AlGa₂N₃ (space group P3̄m1, #164)
functional: DFT-r2SCAN
calculated VBM–CBM gap: 1.96 eV
expt.: AlGa2N3 (alloy, P63mc): band gap = 4.09 eV (film, photoluminescence peak)

GaAlO₃ (space group R3m, #160), sheet, layer count 1
functional: HSE06+D3(BJ)
remark: doubtful
electron affinity (EA): 6.55 eV

indium phosphide, (110) film, thickness ≈ 10 Å
functional: AM05
electron affinity (EA): 4.05 eV

Sc₂Bi₂As₃I₃ (space group C2/m, #12), sheet, layer count 1
functional: DFT (LDA)
electronic DOS in a window of about ±0.2 eV centered on the Fermi energy: 0.142 states/eV per atom

titanium aluminide(112̄0) surface (space group P6̄m2, #187), 7.1-Å-thick slab
functional: DFT-PBE
electronic DOS in a window of about ±0.2 eV centered on the Fermi energy: 0.897 states/eV per atom

Mg₂Zn₃S₅ (space group Cm, #8), neutral zinc on the magnesium site (site 1 of 2), 30 atoms per supercell, pure elements as reference
functional: TPSS
remark: doubtful: it includes the strain energy of another functional's geometry
formation energy: 1.41 eV

SnSTe (space group Pm, #6)
functional: PBE+D3(BJ)
mean interlayer distance: 12.20 Å

Co₈As₃P (space group Pm, #6)
functional: PET-OMat-S (machine-learned potential)
mean atomic volume: 11.8 Å³/atom